{"compound": "KNaCr2F8", "space_group": "Immm", "method": "PET-OMat-S (machine-learned potential)", "remark": "without LO-TO splitting", "highest Γ-point phonon frequency [cm⁻¹]": 573}
{"compound": "Cd2Sn2C3", "space_group": "R3m", "method": "SevenNet-l3i5 (machine-learned potential)", "formation energy from the elements [eV per atom]": 0.99}
{"compound": "Zr2CoCu", "space_group": "Pm", "system": "+1.5% uniaxial strain along [001]", "method": "LDA", "D(E) averaged from about 0.2 eV below to about 0.2 eV above E_F [states/eV per atom]": 0.881, "average v_F [10⁵ m/s]": 2.275}
{"compound": "PbSiGe2", "space_group": "P3m1", "system": "-2.25% uniaxial strain along [11-20]", "method": "SevenNet-l3i5 (machine-learned potential)", "E(ε) − E(0) [meV/atom]": 2.279, "σ_uniaxial (tensile > 0) [GPa]": -1.157}
{"compound": "MgZnSiO4", "space_group": "Imma", "system": "-2.4% uniaxial strain along [010]", "method": "r²SCAN", "longest Mg–X distance (X = first-shell neighbor) [angstrom]": 2.077, "⟨ε_⊥⟩ [%]": 0.694}
{"compound": "wurtzite magnesium telluride", "system": "+1.2% (0001) biaxial strain", "measured": "unstrained MgTe (P63mc): volume = 32.42 Å³/atom (diffraction)", "method": "LDA", "cell volume per atom [Å3/atom]": 33.6}
{"compound": "rock-salt strontium sulfide", "space_group": "Fm-3m, No. 225", "method": "r²SCAN+D3(BJ)", "ν_H": 0.227, "longitudinal wave speed c_L in a polycrystal [km s⁻¹]": 5.305, "aggregate shear-wave velocity V_S [km s⁻¹]": 3.152, "Debye temperature derived from elastic moduli [K]": 345.5}
{"compound": "ordered In0.25Ga0.75N", "space_group": "Pm, No. 6", "method": "GGA-PBEsol", "electron effective mass [mₑ]": 0.12}
{"compound": "BrI2Rb3", "space_group": "P-3m1, No. 164", "method": "MACE-MPA-0 (machine-learned potential)", "formation energy from the elements [eV per atom]": -1.72}
{"compound": "CuIn3As2Se2", "space_group": "P-4m2", "method": "PBE+D3(BJ)", "cell volume per atom [Å3/atom]": 26.5}
{"compound": "Sn3Ti5", "space_group": "P63/mcm, No. 193", "method": "BLYP", "calculated electronic band gap [eV]": 0.00}
{"compound": "γ-silicon nitride", "measured": "formation enthalpy = -776 kJ/mol (powder, oxide melt drop solution calorimetry)", "method": "PBEsol+D3", "remark": "doubtful: it includes the strain energy of another functional's geometry", "formation energy from the elements [eV per atom]": -1.44}